Computed values

Formula & Symmetry & Case & measured & Theory & Remark & Result \\
\hline
Ga2Ni4Y2Sr & C2/m & neutral nickel vacancy (8-fold site), 27-atom cell, from the pure elements & - & MS-PBEl & doubtful: it includes the strain energy of another functional's geometry & defect formation enthalpy ΔH_f 0.9 eV \\
Ta4SrO11 & P6322 & germanium incorporated on the oxygen sublattice (site 3 of 3), 1 in 22 & - & DFT-HSE06 & - & lattice parameter a 6.253 angstrom; unit cell dimension c 12.41 angstrom; ⟨d⟩ from the doped site to its 2 NNs 2.374 angstrom; relative change in volume per atom 1.542 % \\
BaGe6 & P21/m & neutral boron in an interstitial position, 28-atom cell, Ba-rich & - & rev-vdW-DF2 & doubtful: it includes the strain energy of another functional's geometry & defect formation enthalpy ΔH_f 2.2 eV \\
PbTi3O7 & P21/m & Li substituting for Pb, 1 in 4 & - & DFT-r2SCAN & doubtful & computed width of the largest electronic gap close to E_F 1.760 eV \\
Zn4CdMgS6 & P3m1 & - & - & DFT-HSE06 & - & lattice parameter a 3.913 angstrom; unit cell dimension c 19.27 angstrom \\
SnK2TeO6 & R3 & neutral native potassium interstitial, 40-atom cell, from the pure elements & - & DFT-HSE06 & doubtful: it includes the strain energy of another functional's geometry & defect formation enthalpy ΔH_f 0.7 eV \\
ordered Cd0.5Zn0.5S0.5Se0.5 & Pmn21 & - & - & PET-OMAD-S (machine-learned potential) & - & mean atomic volume 23 Å³ per atom \\
SnCs2Cl2At2 & I4/mmm & bromine incorporated on the chlorine sublattice, 1 in 10 & - & r2SCAN-L & doubtful: it includes the strain energy of another functional's geometry & ΔE_sub 0.3 eV \\
AgIn3As2S2 & P-4m2 & - & - & DFT-HSE06 & - & computed width of the largest electronic gap close to E_F 0.677 eV; computed HOMO-LUMO gap 0.677 eV \\
GaPdO2 & P63/mmc & neutral palladium vacancy, 32-atom cell & - & DFT-PBEsol & - & DOS near E_F (about ±0.4 eV) 0.443 states/eV per atom \\
In2Au4Pd & Cmmm & cadmium incorporated on the indium sublattice, 1 in 8 & - & DFT-HSE06 & - & DOS near E_F (about ±0.4 eV) 0.301 states/eV per atom \\
Cr2Y2CSi2 & C2/m & - & - & r2SCAN+rVV10 & doubtful: it includes the strain energy of another functional's geometry & enthalpy of formation -0.6 eV/atom \\
Zn2HgTe3 & Cc & copper incorporated on the zinc sublattice (site 2 of 2), 1 in 12 & - & DFT-HSE06 & - & computed width of the largest electronic gap close to E_F 1.224 eV; computed HOMO-LUMO gap 0.000 eV \\
SrO2 (strontium dioxide) & C2/c & - & SrO2 (I4/mmm): volume = 13.76 Å³/atom (diffraction) & r2SCAN+rVV10 & - & mean atomic volume 15 Å³ per atom \\
NbTi3 & Amm2 & (010) surface, 9.5 Å film & - & MS-PBEl & doubtful: it includes the strain energy of another functional's geometry & E_surf 1.9 J m-2 \\
Ir2Mo & I41/amd & (101) surface, 7.6 Å film & - & DFT-r2SCAN & - & avg. NN distance r_NN 2.592 angstrom; z_max − z_min of the slab's atomic positions 6.919 angstrom; minimum nearest-neighbour distance 2.535 angstrom \\
Mo6TlS8 & R-3 & Se substituting for S (3-fold site), 1 in 16 & - & rSCAN & doubtful: it includes the strain energy of another functional's geometry & ΔE_sub 0.5 eV \\
SnCuScS3 & Cmc21 & (110) surface, 10.8 Å film & - & DFT-HSE06 & - & computed lowest direct band-gap energy E_dir 2.410 eV \\
ScMnPt2 & I4/mmm & (100) surface, 8.2 Å film & - & DFT-PBEsol & - & E_vac − E_F 4.2 eV \\
RuPt4Pd3 & I4/mmm & (100) surface, 5.8 Å film & - & DFT-r2SCAN & - & DOS near E_F (about ±0.2 eV) 1.702 states/eV per atom \\
CdI2-type vanadium dibromide & - & nanosheet, 1 layer & - & rVV10 & not the ground state & energy of cleavage 0.3 J m-2 \\
Nb9Ta2 & C2/m & - & - & DFT-r2SCAN & - & mean separation ⟨d⟩ between tantalum and its 8 closest neighbors 2.868 angstrom \\
KSb2Se4 & P-1 & - & - & DFT-PBEsol & - & lattice parameter a 6.276 angstrom; lattice parameter b 7.057 angstrom; unit cell dimension c 9.399 angstrom \\
In2CS & R-3m & - & - & DFT-r2SCAN & - & DOS near E_F (about ±0.4 eV) 0.224 states/eV per atom \\